Calculated properties

We ran HSE on LiInH₄ [I4₁/a] and found that its theoretical band gap is 3.92 eV.

We ran r²SCAN on NiPdH2 [P4/mmm] and found that its theoretical band gap is 0.00 eV.

We ran rev-vdW-DF2 on YBi₂Te [Cmcm] and found that its theoretical band gap is 0.00 eV.

When alpha-SnS [Pnma] is calculated with vdW-DF3-opt2, the theoretical band gap is 0.79 eV. In the lab, SnS (Pnma) shows a band gap of 1.05 eV (alpha-SnS, orthorhombic Pnma).

We ran HSE on NaAlSe₂ [I4̄2d] and found that its theoretical band gap is 3.69 eV.

When Li₂AuI₃ [P4̄2m] is calculated with HSE, the theoretical band gap is 3.01 eV.

When AlGeVO6 [C2] is calculated with r²SCAN, the theoretical band gap is 3.70 eV.

When CaAuH [P4/nmm] is calculated with HSE, the theoretical band gap is 0.60 eV.